trigonal MgZn₅S₂Te₄ (P3m1, #156)
functional: MACE-MPA-0 (machine-learned potential)
wavenumber of the lowest-lying optical phonon at the Brillouin zone centre (negative if imaginary): 23.48 cm-1

hexagonal TaAl (P6₃/mmc, #194)
functional: MS2
atomic volume: 16.8 Å^3/atom

tetragonal Mn₂Ni₃Cu (P4/mmm, #123), same cell size and shape as Mn₂Pd₃Cu
functional: DFT (PBEsol)
density of states within about 0.4 eV of the Fermi energy: 0.986 states/eV per atom
highest phonon frequency at q = 0 for the cell used in the calculation: 187.4 cm-1
max. atomic spin moment m_s: 3.602 Bohr magnetons

hexagonal YAgAl (P-6m2, #187)
functional: PET-OMAD-S (machine-learned potential)
elastic modulus C44: 37.51 GPa
ν_VRH: 0.272
longitudinal acoustic velocity (polycrystalline average): 4.629 km s⁻¹
polycrystalline shear wave velocity: 2.591 km s⁻¹
elastic Debye temperature θ_D: 311.3 K

3R-molybdenum diselenide (R3m, #160), -0.8% uniaxial deformation along [0001]
functional: rev-vdW-DF2
wavenumber of the lowest-lying optical phonon at the Brillouin zone centre (negative if imaginary): 165.5 cm-1
mean κ_lat (T = 300 K): 28.86 W/(m K)
κ_L perpendicular to c at 300 K: 41.52 W/(m K)
κ_ph ∥ c at 300 K: 3.553 W/(m K)
isotopically pure lattice thermal conductivity κ_pure at 300 K, averaged over x, y and z: 31.48 W/(m K)
measured: unstrained MoSe2 (P63/mmc): thermal conductivity 35 W/(m K) (in the basal plane, 295 K, time-domain thermoreflectance), thermal conductivity 30 W/(m K) (in the basal plane, 295 K, frequency-domain magneto-optical Kerr effect), thermal conductivity 2.5 W/(m K) (along c, 295 K, time-domain thermoreflectance)

rhombohedral MgSc₂HfO₆ (R-3, #148)
functional: DFT (PBEsol)
bulk modulus: 123 GPa

monoclinic Zn₂CdHgS₃Se (Pm, #6)
functional: MACE-MPA-0 (machine-learned potential)
remark: without LO-TO splitting
highest phonon wavenumber at q = 0 (without LO–TO splitting): 281 cm-1

tetragonal Cu₂HgTiTe₄ (I-42m, #121)
functional: DFT (r2SCAN)
wavenumber of the lowest-lying optical phonon at the Brillouin zone centre (negative if imaginary): 34.56 cm-1